DFT results

Task: estimate the DFT-r2SCAN result for V12ZnSn3 (Pmmm).
Answer: shear modulus G 70.0 GPa, modulus of elasticity 176 GPa, Poisson's ratio σ 0.25, D_calc 6.96 g/cm³, hydrostatic bulk modulus 119 GPa and elastic anisotropy (universal index) 0.18

Q: What does DFT-r2SCAN give for Ca2AgZn3Al4 (P-4m2, #115)?
A: The shear modulus G is 34.1 GPa, the modulus of elasticity is 87.3 GPa, the Poisson's ratio σ is 0.28, the D_calc is 4.18 g/cm³, the hydrostatic bulk modulus is 66.0 GPa and the elastic anisotropy (universal index) is 0.18.

Q: What does DFT-r2SCAN give for CaPd2As2 (I4/mmm, #139)?
A: The shear modulus G is 30.3 GPa, the modulus of elasticity is 82.5 GPa, the Poisson's ratio σ is 0.36, the D_calc is 7.07 g/cm³, the hydrostatic bulk modulus is 96.9 GPa and the elastic anisotropy (universal index) is 0.49.

Q: What does DFT-r2SCAN give for HfSiO4 (I41/amd)?
A: The shear modulus G is 114 GPa, the modulus of elasticity is 296 GPa, the Poisson's ratio σ is 0.29, the D_calc is 6.95 g/cm³, the hydrostatic bulk modulus is 235 GPa and the elastic anisotropy (universal index) is 1.0.
When it is measured, the Young's modulus is 297 GPa (powder, nanoindentation) and the density is 7 g/cm³ (hafnon, zircon type).

Q: What does DFT-r2SCAN give for Ag4BiP10 (R3m, #160)?
A: The shear modulus G is 25.2 GPa, the modulus of elasticity is 66.3 GPa, the Poisson's ratio σ is 0.31, the D_calc is 5.03 g/cm³, the hydrostatic bulk modulus is 58.7 GPa and the elastic anisotropy (universal index) is 1.5.

Q: What does DFT-r2SCAN give for Pt5AuP (P4/mmm, #123)?
A: The shear modulus G is 51.4 GPa, the modulus of elasticity is 144 GPa, the Poisson's ratio σ is 0.40, the D_calc is 18.3 g/cm³, the hydrostatic bulk modulus is 230 GPa and the elastic anisotropy (universal index) is 2.2.

Q: What does DFT-r2SCAN give for WPdPt6 (P4/mmm)?
A: The shear modulus G is 92.5 GPa, the modulus of elasticity is 249 GPa, the Poisson's ratio σ is 0.35, the D_calc is 19.9 g/cm³, the hydrostatic bulk modulus is 268 GPa and the elastic anisotropy (universal index) is 0.39.

Task: estimate the r2SCAN+rVV10 result for AgScTe2 (P-42_1m, #113).
Answer: shear modulus G 24.6 GPa, modulus of elasticity 64.1 GPa, Poisson's ratio σ 0.30, D_calc 6.42 g/cm³, hydrostatic bulk modulus 54.5 GPa and elastic anisotropy (universal index) 0.89

Task: estimate the r2SCAN+rVV10 result for Cs2Te (caesium telluride) (Pnma, #62).
Answer: shear modulus G 4.6 GPa, modulus of elasticity 11.8 GPa, Poisson's ratio σ 0.29, D_calc 4.48 g/cm³, hydrostatic bulk modulus 6.0 GPa and elastic anisotropy (universal index) 3.3
When it is measured, the density is 4.3 g/cm³ (pycnometric).

Q: What does DFT-r2SCAN give for BiAlV2O8 (P-3m1, #164)?
A: The shear modulus G is 39.6 GPa, the modulus of elasticity is 107 GPa, the Poisson's ratio σ is 0.35, the D_calc is 4.85 g/cm³, the hydrostatic bulk modulus is 118 GPa and the elastic anisotropy (universal index) is 0.54.

Q: What does DFT-r2SCAN give for CaFe3N3 (P21/m)?
A: The shear modulus G is 71.5 GPa, the modulus of elasticity is 174 GPa, the Poisson's ratio σ is 0.22, the D_calc is 5.08 g/cm³, the hydrostatic bulk modulus is 102 GPa and the elastic anisotropy (universal index) is 0.17.

Task: estimate the DFT-r2SCAN result for X2-scandium oxyorthosilicate.
Answer: shear modulus G 69.5 GPa, modulus of elasticity 178 GPa, Poisson's ratio σ 0.28, D_calc 3.51 g/cm³, hydrostatic bulk modulus 128 GPa and elastic anisotropy (universal index) 0.65
Measurements on it find a density of 3.52 g/cm³ (monoclinic C2/c, single crystal).